Simulation summary

With HSE06@PBE, we obtain for a (010)-oriented surface of Al3As2Sb [#44] (18.8 Å thick layer) a calculated lowest direct band-gap energy E_dir of 1.774 eV.
With GLLB-SC, we obtain for a (010)-oriented surface of Si5Sn [#44] (H-capped slab of thickness 17.8 Å) a calculated lowest direct band-gap energy E_dir of 0.949 eV.
Calculations on 4H-silicon carbide with HSE06@PBE yield a calculated lowest direct band-gap energy E_dir of 4.424 eV. In the lab, SiC (cubic, F-43m) shows a smallest direct gap of 6.0 eV (300 K).
With PBE+D3(BJ), we obtain for a 2D sheet of ordered In0.5Ga0.5Se [#156] (2L) a calculated lowest direct band-gap energy E_dir of 1.141 eV.
Calculations on the (100) surface of Ga4AlP5 [Imm2] (3.9 Å film) with PBEsol yield a calculated lowest direct band-gap energy E_dir of 2.009 eV.
With HSE06, we obtain for a (0001)-oriented surface of KMo3S3 [#176] (8.8 Å thick layer) a calculated lowest direct band-gap energy E_dir of 0.239 eV.
Calculations on AsOYZn [#129] with HSE06@PBE yield a calculated lowest direct band-gap energy E_dir of 1.929 eV. In experiments on it, the band gap is 1.9 eV (optical).
Calculations on a (001)-oriented surface of silicon (Si) (H-capped slab of thickness 9.5 Å) with PBE yield a calculated lowest direct band-gap energy E_dir of 1.322 eV. Experiment gives bulk Si (Fd-3m) a smallest direct gap of 3.29 eV (single crystal, 300 K, low-field Schottky-barrier electroreflectance).